DFT results

Within PBE, the (100) surface of monoclinic ordered Zr$_{0.5}$Ti$_{0.5}$O$_2$ [C2/m, #12] (10.4 Å slab) is found to have an ionization energy of 6.1 eV. Within LAK, the (100) surface of orthorhombic AlGa$_2$AsSb$_2$ [Imm2, #44] (8.6 Å slab) is found to have an electron affinity of 4.0 eV. The (110) surface of tetragonal silver gallium sulfide (8.0 Å slab) was studied in HSE06@PBE, where its theoretical energy gap equals 2.8 eV. Experiment gives bulk AgGaS2 (I-42d) a band gap of 2.56 eV. Neutral v$_{\mathrm{O}}$ (site 2 of 2) in rhombohedral NbTaLi$_2$O$_6$ [R3, #146] (40-atom host supercell, chemical potentials taken from the elemental phases) was studied in PBE, where its formation energy E$_f$ equals 6.1 eV. Within MACE-MPA-0 (machine-learned potential), the (100) surface of rutile tin dioxide (7.2 Å slab) is found to have a γ$_{surf}$ of 1.1 J m⁻². A sheet of Sn2S3Se [Pm] (1 layer) was studied in PBE+D3(BJ), where its mean NN distance equals 2.607 Å, its thickness d from the bottommost to the topmost atom equals 3.115 Å, its unit-cell parameter a equals 3.707 Å and its b-axis lattice constant equals 6.411 Å. The (110) surface of tetragonal CuAsN$_2$ [I$\bar{4}$2d, #122] (9.6 Å slab) was studied in PBE, where its electron work function equals 5.1 eV. Within vdW-DF-cx, Cd$_{\mathrm{In}}$ in tetragonal In$_2$Ba$_3$O$_5$F$_2$ [I4/mmm, #139] (1 in every 4 substituted) (remark: doubtful) is found to have a M$_{tot}$ per cell of 0.000 μB and a maximum local spin moment of 0.000 μB. Neutral v$_{\mathrm{Fe}}$ in monoclinic FeKSe$_2$ [C2, #5] (32-atom supercell) was studied in r2SCAN, where its average displacement of first-nearest-neighbor atoms away from the defect site equals -0.144 Å and its maximum displacement of a host atom from its unrelaxed position equals 0.695 Å. Within SevenNet-0+D3(BJ) (machine-learned potential), Nb$_{\mathrm{Ti}}$ (site 2 of 3) in monoclinic ordered Hf$_{0.25}$Ti$_{0.75}$O$_2$ [P2, #3] (1 in every 6 substituted) is found to have an energy of substitution of 1.7 eV. Within PW91, the (100) surface of orthorhombic PtPdGeSi [Pmn2$_1$, #31] (7.1 Å slab) is found to have a theoretical energy gap of 0.0 eV. Within TPSS, the (100) surface of orthorhombic ordered Ga$_{0.2}$Al$_{0.8}$Sb [Imm2, #44] (8.7 Å slab) is found to have a theoretical E$_g$^dir of 0.826 eV. In the lab, Ga0.2Al0.8Sb (alloy, F-43m) shows a band gap of 1.49 eV (300 K, cast ingot, p-type 8.6e17 to 2.8e18 cm-3, optical). The (11$\bar{2}$0) surface of trigonal Ge$_2$SiC [P3m1, #156] (3.6 Å slab) was studied in PET-MAD-S 1.6 (machine-learned potential), where its γ$_{surf}$ equals 0.6 J m⁻². Neutral S$_{\mathrm{W}}$ in a sheet of tungsten disulfide (WS$_2$) (36-atom supercell) was studied in PBE, where its electron affinity equals 4.7 eV. P substituting for C (site 5 of 7) in Sn2Si6C7Ge [P3m1] (14.3% P) was studied in rSCAN (remark: doubtful), where its D(E) averaged from about 0.4 eV below to about 0.4 eV above E$_F$ equals 0.188 states/eV per atom. B20 cobalt monosilicide was studied in LDA, where its volume equals 10 Å^3/atom. γ′-trinickel aluminide [Pm$\bar{3}$m, #221] was studied in SevenNet-l3i5 (machine-learned potential), where its formation energy per atom equals -0.5 eV atom⁻¹. Measurements on it find a formation enthalpy of -36.6 kcal/mol (L1_2). Within PBE, neutral W$_{\mathrm{Mo}}$ (site 2 of 3) in trigonal Mo$_3$WS$_6$Se$_2$ [P3m1, #156] (36-atom host supercell, chemical potentials taken from the elemental phases) (remark: doubtful: it includes the strain energy of another functional's geometry) is found to have a formation energy E$_f$ of 0.3 eV. Within PBE+D3, the (100) surface of orthorhombic ordered Cs$_{0.5}$Rb$_{0.5}$O [Imm2, #44] (8.4 Å slab) (remark: doubtful: it includes the strain energy of another functional's geometry) is found to have a γ$_{surf}$ of 0.5 J m⁻². The (010) surface of orthorhombic tantalum pentoxide (Ta$_2$O$_5$) [Pmmn, #59] (19.7 Å slab) was studied in HSE06@PBE, where its theoretical energy gap equals 2.9 eV. When bulk Ta2O5 (Amm2) is measured, the band gap is 4.0 eV (powder, diffuse reflectance). Within PBEsol, monoclinic InAl$_5$P$_6$ [Cm, #8] is found to have a formation energy per atom of -0.5 eV atom⁻¹. Within HSE06@PBE, a neutral Zn-on-Mg antisite (site 1 of 2) in Mg3ZnF8 [Cmmm] (24-atom cell) is found to have a theoretical largest energy gap near the Fermi level of 7.633 eV and a theoretical E$_{gap}$ (HOMO-LUMO) of 7.633 eV. Within PBE, orthorhombic SnAgIn$_2$Au [Amm2, #38] (remark: doubtful: it includes the strain energy of another functional's geometry) is found to have a mixing enthalpy with respect to Fmm2 AuIn$_2$Sn$_2$ and Fmm2 AuIn$_2$Ag$_2$ of 22.87 meV per atom. The (11$\bar{2}$0) surface of trigonal HgCdSSe [P3m1, #156] (6.5 Å slab) was studied in PBE, where its γ$_{surf}$ equals 0.2 J m⁻².